{"compound": "Pd5PbAs", "space_group": "P4/mmm", "system": "-0.8% biaxial strain in the (001) plane", "method": "DFT-PBEsol", "V/N [Å^3/atom]": 16.3}
{"compound": "rock-salt ZnO", "space_group": "No. 225", "system": "[001] axis strained uniaxially by -1.5%", "method": "rigid-ion Morse (force field)", "V/N [Å^3/atom]": 9.0, "measured": "unstrained ZnO (P63mc): volume = 11.90 Å³/atom (293 K, diffraction)"}
{"compound": "FeCo3", "space_group": "No. 59", "system": "5 GPa", "method": "DFT-PBEsol", "V/N [Å^3/atom]": 10.0}
{"compound": "LiCd2GaS4", "space_group": "No. 121", "method": "hybrid DFT (HSE06)", "V/N [Å^3/atom]": 22.8}
{"compound": "Ti2N2O", "space_group": "No. 164", "method": "DFT-PBEsol", "V/N [Å^3/atom]": 9.8}
{"compound": "CoPt4", "space_group": "I4/mmm", "system": "+0.8% biaxial strain in the (001) plane", "method": "DFT-PBEsol", "V/N [Å^3/atom]": 14.3}
{"compound": "TaPd", "space_group": "P4/mmm", "method": "hybrid DFT (HSE06)", "V/N [Å^3/atom]": 16.0}
{"compound": "ordered Hf0.25Ti0.75O2", "space_group": "No. 8", "system": "(001) in-plane biaxial strain of +2%", "method": "DFT (r2SCAN)", "V/N [Å^3/atom]": 12.3}